Mg6S4SeTe (P3m1); MACE-MPA-0 (machine-learned potential); volume: 25.7 Å3/atom
rock salt GeS (Fm-3m, No. 225), at 7.5 GPa; GGA-PBEsol; volume: 17.4 Å3/atom [experiment: GeS (Pnma) at ambient pressure: volume = 20.48 Å³/atom (diffraction)]
B2 RuAl (Pm-3m), +2.4% biaxial strain in the (001) plane; GGA-PBEsol; volume: 13.5 Å3/atom [experiment: unstrained RuAl (Pm-3m): volume = 13.39 Å³/atom (diffraction)]
Ru3Pt2 (P-3m1); MACE-MPA-0 (machine-learned potential); volume: 16.7 Å3/atom
wurtzite InP, at 0.5 GPa; GFN1-xTB (tight binding); volume: 26.5 Å3/atom [experiment: InP (F-43m) at ambient pressure: volume = 25.27 Å³/atom (diffraction)]
Co3Cu2 (Immm, No. 71), -1.6% uniaxial strain along [100]; MACE-MPA-0 (machine-learned potential); volume: 11.3 Å3/atom
alpha-cristobalite-like CO2; SCAN; volume: 7.5 Å3/atom [experiment: CO2 (Pa-3): volume = 14.82 Å³/atom (150 K, diffraction)]
GaAlNAs (P3m1, No. 156), +1.6% biaxial strain in the (0001) plane; GGA-PBEsol; volume: 16.4 Å3/atom